Simulation summary

Crystal & Symmetry & System & observed & Theory & Remark & Result \\
\hline
ScGeSbTe$_{4}$ & Pnma & temperature: 900, bands: hse06, carriers: holes, doping: 19 & - & AMSET without the carriers' screening of phonons (r²SCAN's bands fitted to HSE06's, with spin-orbit coupling) & - & Seebeck coefficient calculated with AMSET at 900 K and a hole concentration of 10¹⁹ cm⁻³ 216 μV K⁻¹; AMSET best-axis power factor S²σ at optimal hole doping at 900 K 24.6 μW/(cm K²); ratio of the maximum p-type power factor along the best axis to the worst-axis power factor at the same carrier concentration (AMSET, 900 K) 16.0 \\
Ti$_{4}$N$_{5}$ & I4/m & double counting: following, bands: r2scan, kelvin: 600, wavelength: 5000 & - & r²SCAN+DMFT at 600 K with no U on the anions, paramagnetic, from the conductivity under 0.5 eV & - & DMFT plasma frequency from the optical conductivity below 0.5 eV 3.57 eV \\
Sc3ZrN4 & Cmmm & - & - & r2SCAN meta-GGA & - & cell volume per atom 11.5 A^3/atom \\
Be$_{2}$Si$_{5}$N$_{8}$(103) surface & P$\bar{4}$2m & - & - & r2SCAN meta-GGA & may be polar & E$_{surf}$ 3.09 J m⁻² \\
Mg$_{4}$FeS$_{5}$ & R$\bar{3}$m & - & - & r2SCAN meta-GGA & - & volumetric mass density 3.01 g/cm³; decomposition energy (negative if stable) 48 meV atom⁻¹; cohesive energy 4.03 eV per atom \\
NaLi$_{3}$CuAgSb$_{2}$ & Pmm2 & - & - & r²SCAN+rVV10 & - & shear modulus G 32 GPa; E-modulus 79 GPa \\
W$_{3}$Al(211) surface & Fm$\bar{3}$m & - & - & r2SCAN meta-GGA & - & WF 4.48 eV \\
MgZn$_{2}$N$_{2}$ & Ibca & - & - & r2SCAN meta-GGA & - & shear modulus G 73 GPa; E-modulus 187 GPa \\
ordered In$_{0.5}$Al$_{0.5}$F$_{2}$ & Pnma & - & - & HSE06 hybrid DFT & - & calculated E$_{g}$ (direct) 3.46 eV \\
PtSn$_{3}$S$_{8}$ & P4$_{3}$32 & - & - & HSE06+D3 & - & cell volume per atom 21.4 A^3/atom \\
Ca2N & R-3m & (0001) surface & Ca2N (R-3m): work function 3.5 eV (photoemission) & r2SCAN meta-GGA & - & WF 3.55 eV \\
BeAl$_{2}$SiN$_{4}$ & I$\bar{4}$ & temperature: 300, grain: 20 & - & r2SCAN meta-GGA & - & highest principal lattice thermal conductivity (LTC) at 300 K from an r2SCAN phonon BTE calculation 135.05 W/(m·K); isotopically pure average lattice thermal conductivity at 300 K (r2SCAN, BTE) 132.44 W/(m·K); τ$_{4ph}$⁻¹/τ$_{tot}$⁻¹ for heat-carrying modes (r2SCAN-BTE, T = 300 K) 2.0 %; thermal-conductivity-weighted median phonon mean free path at 300 K from r2SCAN BTE calculations 177.2 nm; lattice thermal conductivity along the a axis at 300 K from the Boltzmann transport equation with r2SCAN 135.05 W/(m·K); lattice thermal conductivity along the b axis at 300 K (BTE, r2SCAN) 135.05 W/(m·K) \\
L12 ScAl$_{3}$(100) surface & - & - & - & r2SCAN meta-GGA & - & E$_{surf}$ 1.44 J m⁻² \\
LuNiZnGe$_{2}$(104) surface & I$\bar{4}$m2 & without spin polarization & - & DFT (PBEsol) & - & E$_{surf}$ 1.10 J m⁻² \\
MnScGaS$_{4}$ & Pnma & - & - & r2SCAN meta-GGA & - & volumetric mass density 3.41 g/cm³; decomposition energy (negative if stable) 14 meV atom⁻¹; cohesive energy 4.53 eV per atom \\
BaOs$_{4}$B$_{4}$ & P4$_{2}$/n & - & - & r2SCAN meta-GGA & - & magnetic moment per atom 0.00 μB per atom \\
AlTa3N6 & Ia-3 & - & - & r2SCAN meta-GGA & - & magnetic moment per atom 0.00 μB per atom \\
Ta2V4O9 & P-3c1 & - & - & r²SCANh & - & magnetic moment per atom 0.00 μB per atom \\
As$_{2}$Se$_{5}$ & Ama2 & - & - & r²SCAN+rVV10 & - & cell volume per atom 29.3 A^3/atom \\
Mg$_{2}$Ta$_{2}$V$_{2}$O$_{9}$ & P$\bar{3}$c1 & - & - & r2SCAN meta-GGA & - & magnetic moment per atom 0.00 μB per atom \\
Be2HgP2 & P-3m1 & (01-13) surface & - & r²SCAN+rVV10 & - & E$_{surf}$ 0.48 J m⁻² \\
SrC2N4H2 & C2/c & - & - & r²SCANh & - & calculated E$_{g}$ (direct) 5.39 eV; calculated E$_{g}$^SOC 5.35 eV; volumetric mass density 2.64 g/cm³; decomposition energy (negative if stable) 86 meV atom⁻¹ \\
2H-CuCoO$_{2}$ & - & temperature: 300 & - & r²SCAN+U & - & κ$_{L}$ along c at 300 K (r2SCAN+U, phonon BTE) 122.83 W/(m·K) \\
HgIn$_{2}$Se$_{2}$ & P$\bar{6}$m2 & - & - & r²SCAN with independent particles and HSE06's gap, at long wavelengths & - & IPA birefringence Δn(0) in the static limit 0.271; zero-frequency IPA refractive index n(0) 2.77 \\
AgPd$_{4}$O$_{5}$ & P4$_{2}$/m & - & - & r2SCAN meta-GGA & the magnetic order is undecided & highest magnetic moment on any atom 0.25 μ_B; μ_0M_s 0.08 T; absolute value of the spin polarization at E$_{F}$ 36 %; min(E$_{non}$-FM) − E$_{FM}$ 3 meV per magnetic atom \\
KAg3Sn4Ge3Si3As12 & C2 & - & - & HSE06 hybrid DFT & - & calculated electronic band gap 0.82 eV \\
ThCr2Si2-type LaCo$_{2}$Si$_{2}$ & - & - & - & r2SCAN meta-GGA & - & magnetic moment per atom 0.00 μB per atom \\
HfTa2As2Se & P-6m2 & (0001) surface & - & r2SCAN meta-GGA & - & E$_{surf}$ 1.49 J m⁻² \\
MnP-type RuAs & - & - & - & r²SCAN, from the Fermi surface & - & average plasma frequency ω$_{p}$ 1.90 eV \\
ordered Zr$_{0.8}$Ti$_{0.2}$N & I4/m & - & - & r2SCAN meta-GGA & - & formation energy from the elements -1.90 eV per atom \\
Hf$_{2}$Nb$_{2}$C$_{3}$ & C2/m & - & - & Ziman's formula (on r²SCAN's electron-phonon coupling, with PBEsol's spin-orbit correction) & - & (1/ρ)(dρ/dT) of the phonon-limited resistivity at 300 K in r2SCAN with any SOC correction 0.448 % per K \\
CaAu$_{2}$Ga$_{8}$(114) surface & I4/mmm & - & - & DFT (PBEsol) & - & WF 4.17 eV \\